Calculated properties

| compound | symmetry | observed | theory | remark | E_form [eV atom⁻¹] |
|---|---|---|---|---|---|
| AgRuAu2 intermetallic | #119 | - | OFR2 | - | 0.40 |
| In2SeCl4 | #139 | - | hybrid DFT (HSE06) | - | -0.58 |
| cesium silver telluride CsAgTe | #194 | - | hybrid DFT (HSE06) | - | -0.79 |
| SrRh3Ga2 intermetallic | #191 | - | rev-vdW-DF2 | - | -0.57 |
| Ti3Ag4 | I4/mmm | - | r2SCAN+rVV10 | - | -0.01 |
| Ti2Cu3 | C2/m | Ti2Cu3 (P4/nmm): formation enthalpy = -46.8 kJ/mol (calorimetry) | SG4 | - | -0.04 |
| Ca2Ag | I4/mmm | - | DFT-PBEsol | - | -0.20 |
| LuH2Se2Cl | P21/m | - | DFT (LDA) | doubtful: it relaxed to a cell whose proportions differ from the given one's by over 8% | -1.05 |
| Mg2HfZn6 intermetallic | #191 | - | vdW-DF | - | -0.21 |
| ScB3N4 | P-4m2 | - | optB86b-vdW | - | -1.00 |
| ordered In0.25Al0.75As0.75P0.25 | #156 | - | DFT (r2SCAN) | - | -0.56 |
| cesium lithium scandium chloride Cs2LiScCl6 | #225 | - | hybrid DFT (HSE06) | - | -2.21 |
| ordered Ge0.625Sn0.375 | #160 | - | DFT (r2SCAN) | - | 0.05 |
| Ti2Al intermetallic | #194 | - | RPA@r2SCAN | - | -0.31 |
| SrCu2Al9 intermetallic | #191 | - | hybrid DFT (HSE06) | doubtful: it includes the strain energy of another functional's geometry | -0.11 |
| LuRhAu2 intermetallic | #123 | - | PET-OMat-S (machine-learned potential) | - | -0.76 |
| Cs2NbOCl5 | #107 | - | r2SCAN+D3(BJ) | - | -2.19 |
| Zr3MoRh2 intermetallic | #123 | - | TPSS | doubtful: it includes the strain energy of another functional's geometry | -0.56 |
| LiICl2 | #194 | - | PET-OMAD-S (machine-learned potential) | - | -1.03 |
| ordered Ba0.2Sr0.4Ca0.4O | #12 | - | WC | doubtful: it includes the strain energy of another functional's geometry | -2.79 |
| ordered SrMgAgSi1.5Ge0.5 | #5 | - | DFT (r2SCAN) | - | -0.41 |
| MgCoNi2C | P4/mmm | - | DFT (LDA) | - | -0.20 |
| ordered KBr0.25Cl0.75 | #44 | - | MS0 | - | -2.03 |
| TlPbGaCl6 | P3 | - | DFT (LDA) | - | -1.25 |
| Mg4CuAg2 intermetallic | #166 | - | SevenNet-0 (machine-learned potential) | - | -0.12 |
| ordered Mg0.25Hg0.75Te | #160 | - | DFT-PBEsol | - | -0.31 |
| chromium zinc silicide Cr6ZnSi | #123 | - | PET-OMat-S (machine-learned potential) | - | 0.03 |
| barium tantalum tin oxide Ba2TaSnO6 | #123 | - | DFT (LDA) | doubtful: it includes the strain energy of another functional's geometry | -2.91 |
| cesium copper arsenide Cs3Cu3As2 | #166 | - | DFT-PBEsol | - | -0.25 |
| ordered Sc0.5In0.25Ga0.25N | #10 | - | DFT-PBEsol | - | -0.99 |
| Hf2NbGa intermetallic | #123 | - | PET-OMAD-S (machine-learned potential) | - | -0.27 |
| YCuOSe | #129 | - | r2SCAN+rVV10 | - | -2.23 |